crystal  symmetry  method  average volume per atom [Å^3/atom]  measured
C40 TaSi2  P6422  r2SCAN+D4  14.3  volume = 14.47 Å³/atom (diffraction)
trigonal TiBr$_{2}$  P$\bar{3}$m1, trigonal  PBE0  31.2  -
θ-Fe$_{4}$Al$_{13}$  -  vdW-DF3-opt2  14.2  -
perovskite YTiO$_{3}$  -  MS2  11.5  volume = 11.55 Å³/atom (293 K, diffraction)
orthorhombic La$_{4}$Ni$_{3}$O$_{10}$  Cmce, orthorhombic  PBE+D3  12.1  volume = 12.16 Å³/atom (diffraction)
CsCl-type ScIr  -  optB88-vdW  16.7  volume = 16.48 Å³/atom (diffraction)
A15 Nb$_{3}$Al  -  optB88-vdW  17.5  -
pyrochlore Yb$_{2}$Ti$_{2}$O$_{7}$  -  DFT-r2SCAN  11.4  volume = 11.48 Å³/atom (293 K, diffraction)
cubic ScNi  Pm$\bar{3}$m, cubic  HSE06+D3  14.8  volume = 15.94 Å³/atom (diffraction)
c-Zr$_{3}$N$_{4}$  -  r2SCAN+D3  11.0  volume = 10.94 Å³/atom (diffraction)
monoclinic Ca$_{4}$LaO(BO$_{3}$)$_{3}$  Cm, monoclinic  LAK  13.1  volume = 13.01 Å³/atom (diffraction)
alpha-ThC2  C2/c  DFT-HSE06  15.4  volume = 14.69 Å³/atom (diffraction)